Simulation summary

When MnNi2Cu in I-4m2 is calculated with DFT (r2SCAN), the nearest neighbours (Mn–Ni) is 2.50 Å and the nearest neighbours (Ni–Cu) is 2.50 Å.
We ran r²SCAN+rVV10 on H2S in Pbcm and found that its formation energy is -0.18 eV per atom.
We ran r²SCAN+rVV10 on InI in Cmcm and found that its mean electron effective mass is 0.25 electron masses.
We ran r²SCAN+U on RbFeP2O7 in P21/c and found that its gap slope with pressure is 36.9 meV/GPa, its theoretical gap slope with log volume is -2.21 eV, its theoretical least direct gap slope with log volume is -2.09 eV, its log moment slope with log volume is 0.00 and its hydrostatic bulk modulus is 59.8 GPa.
We ran DFT (r2SCAN) on rubidium in Im-3m, #229 (remark: metallic, and in good metals electrons carry most of the heat) and found that its electronic thermal conductivity by Wiedemann Franz at 300 K is 150 W/(m K), its bulk over shear modulus is 2.81, its longitudinal sound speed is 1.61 km/s, its transverse sound speed is 0.79 km/s, its mean sound speed is 0.89 km/s, its Debye temperature is 58 K and its minimum lattice thermal conductivity is 0.09 W/(m K). In experiments on Rb (Im-3m), the longitudinal speed of sound is 1.43 km/s (298 K), the transverse speed of sound is 770 m/s (bcc) and the Debye temperature is 56 K (compiled low-temperature limit).
When Ga4Pt3Ca2Si in P-4m2, #115 is calculated with DFT (r2SCAN), the interband ε2 (0.5 eV) is 71, the interband ε2 (0.75 eV) is 45, the interband ε2 (1 eV) is 40, the interband ε2 (1.25 eV) is 26, the interband ε2 (1.5 eV) is 17 and the interband ε2 (2 eV) is 17.
When Fe4S5 in P4/n, #85 is calculated with r²SCAN+rVV10, the elastic constant (C16) is -2.6 GPa.
We ran DFT (r2SCAN) on PdNiSe2 in P-1, #2 and found that its resistivity times mean free path along worst axis is 885 ×10⁻¹⁶ Ω m².